When rhombohedral Mg2BiCl (magnesium bismuth chloride) [R3m] is calculated with DFT (PBE), the D_calc is 4.372 g/cm^3, the mean nearest-neighbor separation is 2.667 Å, the unit-cell parameter a is 4.912 Å, the c is 15.98 Å and the mean distance between the magnesium site and the 4 closest atoms is 2.821 Å.
In the lab, unstrained TaNO (P21/c) shows a band gap of 2.4 eV (powder, diffuse reflectance). When β-TaNO [P2_1/c] (-3.6% uniaxial strain along [001]) is calculated with HSE06@PBE, the calculated bandgap is 3.11 eV.
We ran AM05 on TaWMoRu [F-43m] (+3% biaxial strain in the (001) plane, other dimensions held) and found that its density of states within about 0.2 eV of the Fermi energy is 0.815 states/eV per atom, its mean Fermi velocity ⟨vF⟩ is 3.656 10⁵ m/s, its total energy per atom referenced to zero strain is 52.94 meV/atom and its average in-plane normal stress (+ tensile, − compressive) is 17.36 GPa.
We ran optB88-vdW on Cs2NaYCl6 [Fm-3m] (remark: doubtful) and found that its hole effective mass mh* harmonically averaged over directions is 1.738 mₑ.
When tetragonal Ta-Ru-Co compound TaRuCo2 [P4/mmm] (+5.4% shear strain between [110] and [001]) is calculated with DFT-LDA, the density of states within about 0.2 eV of the Fermi energy is 1.016 states/eV per atom, the mean Fermi velocity ⟨vF⟩ is 3.325 10⁵ m/s, the total energy per atom referenced to zero strain is 22.13 meV/atom and the shearing stress is 10.73 GPa.
We ran SevenNet-0 (machine-learned potential) on tetragonal Mg6N2PSb [P4/mmm] (-1.2% uniaxial strain along [110]) and found that its total energy per atom referenced to zero strain is 0.652 meV/atom and its uniaxial stress σ (positive in tension) is -1.116 GPa.
When MgScS2I [I-4m2] (on the lattice of MgScSe2I) is calculated with DFT (PBE), the calculated bandgap is 1.58 eV.
We ran DFT (PBEsol) on rhombohedral AgCoO2 (silver cobalt oxide) [R-3m] (+3% shear strain between [0001] and [11-20]) and found that its total energy per atom referenced to zero strain is 0.693 meV/atom and its shearing stress is 0.693 GPa.
When orthorhombic GaInPSb [Pmm2] is calculated with MACE-MPA-0 (machine-learned potential), the bulk modulus is 53 GPa.
We ran DFT (PBEsol) on monoclinic Al2Ga2PAs3 [Cm] (-2% uniaxial strain along [100]) and found that its hole effective mass mh* harmonically averaged over directions is 0.189 mₑ, its total energy per atom referenced to zero strain is 3.813 meV/atom and its uniaxial stress σ (positive in tension) is -2.643 GPa.
We ran PBE0@PBE on rhombohedral AgNbN2 (silver niobium nitride) [R-3m] (on the lattice of NaNbN2) and found that its calculated Eg^dir is 2.874 eV.
We ran DFT (PBE) on tetragonal Ni-Cu-Al compound NiCuAl2 [P4/mmm] (+1% biaxial strain in the (001) plane) and found that its density of states within about 0.2 eV of the Fermi energy is 0.252 states/eV per atom, its total energy per atom referenced to zero strain is 1.213 meV/atom and its average in-plane normal stress (+ tensile, − compressive) is 1.375 GPa.
We ran rev-vdW-DF2 on tetragonal PbSnO3 (lead tin oxide) [P4mm] (on the lattice of PbTiO3) and found that its C13 is 171.4 GPa, its C33 is 180.5 GPa, its C44 is 77.08 GPa, its polycrystalline Poisson's ratio ν (Hill average) is 0.343, its longitudinal acoustic velocity (polycrystalline average) is 5.389 km s⁻¹ and its aggregate shear-wave velocity VS is 2.632 km s⁻¹.
When tetragonal MgSn2ZnO4 (magnesium tin zinc oxide) [P4mm] (on the lattice of CdSn2ZnO4) is calculated with PBE+D3(BJ) (remark: doubtful), the hole effective mass mh* harmonically averaged over directions is 1.086 mₑ.
When cubic Ta4GeC3 [P-43m] (+1.5% uniaxial strain along [001]) is calculated with r2SCAN meta-GGA, the atomic volume is 16.2 Å3/atom.
We ran PBE+D3(BJ) on monoclinic HfPtSe4 (hafnium platinum selenide) [P2/m] (+3% biaxial strain in the (100) plane) and found that its calculated bandgap is 0.00 eV.
In experiments on BiSI (Pnma), the band gap is 1.5 eV (powder, room-temperature diffuse reflectance). We ran PBE+D3(BJ) on demicheleite-(I) (BiSI) and found that its calculated bandgap is 1.73 eV.
When rhombohedral Sn2C5Si [R3m] is calculated with rVV10, the density of states within about 0.2 eV of the Fermi energy is 0.066 states/eV per atom.
When monoclinic Cu2InAlO4 (copper indium aluminum oxide) [P2/m] (-1.6% biaxial strain in the (001) plane) is calculated with PBEsol+U (remark: doubtful), the hole effective mass mh* harmonically averaged over directions is 1.248 mₑ.
When cubic Fe2GeO4 [Fd-3m] is calculated with DFT (PBE), the total magnetic moment per atom is 1.14 Bohr magnetons per atom.
When Nb2TiRe [P2/m] (+1.2% biaxial strain in the (001) plane) is calculated with PET-OMAD-S (machine-learned potential) (remark: without LO-TO splitting), the ω_max(Γ) is 244 1/cm.
When trigonal TaW5N6 (tantalum tungsten nitride) [P3m1] is calculated with DFT (PBE), the density of states within about 0.4 eV of the Fermi energy is 0.688 states/eV per atom.
We ran PET-OMat-S (machine-learned potential) on rhombohedral Al8BGe5 [R-3m] and found that its bulk modulus is 61 GPa.
When monoclinic SnSi3CGe3 [Cm] (+1.5% biaxial strain in the (010) plane, other dimensions held) is calculated with PET-OMAD-S (machine-learned potential), the total energy per atom referenced to zero strain is 5.363 meV/atom and the average in-plane normal stress (+ tensile, − compressive) is 2.853 GPa.
We ran DFT (PBE) on hexagonal La2O3 (+1% biaxial strain in the (0001) plane, other dimensions held) and found that its total energy per atom referenced to zero strain is 2.877 meV/atom and its average in-plane normal stress (+ tensile, − compressive) is 2.992 GPa.
We ran r2SCAN meta-GGA on rhombohedral AgTaO3 (silver tantalum oxide) [R-3c] and found that its highest zone-center phonon frequency of the computed cell is 926.7 1/cm.
We ran non-SCC DFTB (tight binding) on 4H-SiC and found that its relative total energy (P3m1 phase taken as zero) is -93.47 meV/atom.
We ran MS2 on a sheet of PbBr2 (lead bromide) and found that its valence band maximum below the vacuum level is 7.11 eV.
We ran DFT (PBEsol) on monoclinic InSc5GaN7 (indium scandium gallium nitride) [Cm] and found that its D_calc is 5.389 g/cm^3, its mean nearest-neighbor separation is 2.199 Å, its unit-cell parameter a is 10.41 Å, its lattice parameter b is 3.172 Å, its c is 9.518 Å and its β (conventional cell) is 95.76 °.
We ran DFT (PBE) on monoclinic MgZnO2 (magnesium zinc oxide) [C2/m] and found that its atomic volume is 9.9 Å3/atom.
When rhombohedral PbNi3SnS2 (lead nickel tin sulfide) [R-3m] is calculated with RPBE, the calculated bandgap is 0.00 eV.
We ran PET-OMat-S (machine-learned potential) on AsInP2 [Cm] and found that its minimum optical phonon frequency ω_min at the Γ point (imaginary modes negative) is 48.38 1/cm.